According to HSE06, alpha-WP2 (+1.5% isotropic strain within the (100) plane) has a volume of 14.8 Å³ per atom. In the lab, unstrained WP2 (C2/m) shows a volume of 14.60 Å³/atom (diffraction). At the PET-OMat-S (machine-learned potential) level, AgAl7 (space group P4/mmm) shows an elastic constant C44 of 15.40 GPa, a Poisson's ratio (Hill average) of 0.394, a longitudinal speed of sound in a polycrystal of 5.242 km/s, a transverse speed of sound in a polycrystal of 2.191 km/s and an elastic Debye temperature of 288.7 K. According to r²SCAN, BaAl2S4 (space group I422) (remark: without LO-TO splitting) has a highest zone-center phonon of 517 cm⁻¹. According to PET-OMat-S+D3(BJ) (machine-learned potential), BaV2O6 (space group Pbam) (in the BaNb2O6 lattice) has a lowest optical phonon at the zone centre (negative if imaginary) of -433.6 cm⁻¹. At the r²SCAN level, Mn2FeNi (space group Pmm2) (P = 2 GPa) shows a longest distance from Ni to its first shell of neighbours of 2.497 Å and a change in volume of -0.664 %. At the r2SCAN+rVV10 level, VW2 (space group C2/m) shows a volume of 14.9 Å³ per atom. According to HSE06, In4GaP4As (space group I-4m2) (at 2 GPa) has a calculated smallest direct gap of 1.395 eV. According to r²SCAN, K3Lu3Se4S2 (space group C2/m) (remark: doubtful) has an electron effective mass of 0.57 electron masses. At the HSE06 level, Ta2W2Mo (space group I4mm) (+1% uniaxial strain parallel to [100]) shows a volume of 16.6 Å³ per atom. According to r2SCAN+D3(BJ), PoTeSe4 (space group C2) has a volume of 29.1 Å³ per atom. At the GGA-PBEsol level, WTiSiGe (space group Pmm2) shows an elastic Debye temperature of 373.5 K. At the GGA-PBEsol level, In4P2AsSb (space group P-4m2) (remark: without LO-TO splitting) shows a highest zone-center phonon of 302 cm⁻¹. At the GGA-PBEsol level, TiMo (space group Amm2) shows a phonon-limited resistivity at 300 K of 34.1 μΩ cm. According to HSE12, Sc2GeO5 (space group Cmc2_1) (in the Sc2SiO5 lattice) has a calculated smallest direct gap of 6.064 eV. According to MS2, Ru2Ir3Ag (space group P4/mmm) has a density of states within about 0.2 eV of the Fermi level of 0.815 states/eV per atom. At the rVV10 level, Zr3PtS4Se2Te2 (space group P1) shows a lowest optical phonon at the zone centre (negative if imaginary) of 40.00 cm⁻¹. At the CHGNet 0.3.0+D3(BJ) (machine-learned potential) level, Ag5BrI4 (space group I4/mmm) (+1% isotropic strain within the (110) plane) shows a volume of 26.9 Å³ per atom. At the GGA-PBEsol level, TaCo5 (space group Cmmm) (in the TaRh5 lattice) shows a magnetic moment of 1.03 μB per atom. At the HSE06 level, Cs2SeCl4Br2 (space group I4/mmm) (+3% isotropic strain within the (001) plane) shows a calculated smallest direct gap of 3.184 eV. At the LDA level, SiC2N4 (space group Pn-3m) (at 4 GPa) shows a mean electronic relative permittivity of 2.626, a long-wavelength refractive index (mean over directions) of 1.621 and a birefringence (extraordinary less ordinary index) of 0.000. According to CAM-B3LYP, BeMg3Te4 (space group Cm) (uniaxial [010] strain of -1.5%, laterally clamped) has a calculated band gap of 5.96 eV. According to SCAN, MnSi2 (space group P4/mmm) has a density of states within about 0.2 eV of the Fermi level of 0.370 states/eV per atom, a mean Fermi velocity of 2.255 10⁵ m/s, a spin polarisation near the Fermi level of -80.31 % and a largest spin moment on one atom of 0.869 μB. At the DD-r2SCANH level, chalcopyrite ZnGeAs2 (space group I-42d) (-2% uniaxial strain along [100]) shows a calculated smallest direct gap of 0.916 eV. In the lab, unstrained ZnGeAs2 (I-42d) shows a band gap of 1.15 eV. At the LDA level, Zr3TiN4O2 (space group Amm2) (remark: doubtful) shows a hole mass (harmonic mean over directions) of 0.568 m_e.